Calculated properties

The (121) facet of V-Ni-Pt compound VNiPt2 (No. 59) (treated as non-magnetic) was studied in DFT (r2SCAN), where its surface energy equals 2.37 J/m2.
Within DFT (r2SCAN), K6Li4Ba5Mg5H30 (No. 1) is found to have a bulk modulus of 31 GPa.
Within hybrid DFT (HSE06), GeTa2O6 (No. 15) is found to have a computed least direct gap of 3.53 eV.
Within DFT (r2SCAN), the Fe-Co compound Fe2Co (No. 123) is found to have a volume of 11.5 Å³/atom.
HgSO4 (Pmn21) was studied in hybrid DFT (HSE06), where its computed least direct gap equals 3.81 eV and its computed band gap with spin-orbit coupling equals 3.18 eV. As measured, it has a band gap of 4.13 eV (298 K, UV-Vis-NIR transmittance).
scandium oxide (Sc3O) (No. 166) was studied in DFT (r2SCAN), where its density equals 3.08 g/cm³, its cohesive energy equals 5.26 eV/atom and its states at Fermi level equals 0.517 per eV per atom.
An aluminum-for-zinc substitution (Al(Zn)) in Zn(OH)2 (No. 19) was studied in a hydrogen-like model (on r²SCAN's band mass) (remark: a hydrogen-like estimate), where its defect's donor level by HSE06, below the conduction-band bottom equals 0.23 eV and its defect's deepest level by HSE06, from the nearer band edge equals 0.23 eV.
BaTa2Se4 (Pbcm) (elements: metals) was studied in r²SCAN+rVV10, where its energy of the cheapest swap of two unlike atoms equals 6.98 eV.